DFT results

BaZnPH (P3m1); MACE-MPA-0+D3(BJ) (machine-learned potential); volume per atom: 19 Å3/atom
SrLaO4 (strontium lanthanum oxide) (Cm); WC; volume per atom: 16 Å3/atom
Sr2Ca2SiGeO8 (C2); HSE; volume per atom: 14 Å3/atom
ordered Mg0.5Zn0.5Pt3 (Fm-3m); WC; volume per atom: 15 Å3/atom
Hf2GaC (hafnium gallium carbide) (R3m); LDA; volume per atom: 16 Å3/atom
NaTlCdS2 (C2/m); r²SCAN; volume per atom: 26 Å3/atom
Ba2TeSe2S (P1); GGA-PBEsol; volume per atom: 33 Å3/atom
Mn2Bi (P4/nmm); SevenNet-l3i5 (machine-learned potential) (remark: not the ground state); volume per atom: 19 Å3/atom
ordered In0.2Ga0.8Sb0.6P0.4 (Imm2); r²SCAN; volume per atom: 26 Å3/atom
ordered Ba1.5Sr0.5ZnBiSb (Pm); r2SCAN+SOC; volume per atom: 36 Å3/atom
BaPdLiGa intermetallic (R3m); MS1; volume per atom: 24 Å3/atom
ordered AlP0.75As0.25 (P-4m2), -1.6% axial strain in the [100] direction; PET-OMat-S (machine-learned potential); volume per atom: 21 Å3/atom
V4CrFe intermetallic (P4/mmm); r²SCAN; volume per atom: 12 Å3/atom
fluorite-type cobalt disilicide, -3% axial strain in the [111] direction; CHGNet 0.3.0 (machine-learned potential); volume per atom: 13 Å3/atom; vs experimental value: unstrained CoSi2 (Fm-3m): volume 12.87 Å³/atom (diffraction)
cobalt monosilicide (Pnma), -1.2% (001) biaxial strain; optB88-vdW; volume per atom: 12 Å3/atom
Ca4BiTe2Br (I4/mmm); SCAN+rVV10; volume per atom: 32 Å3/atom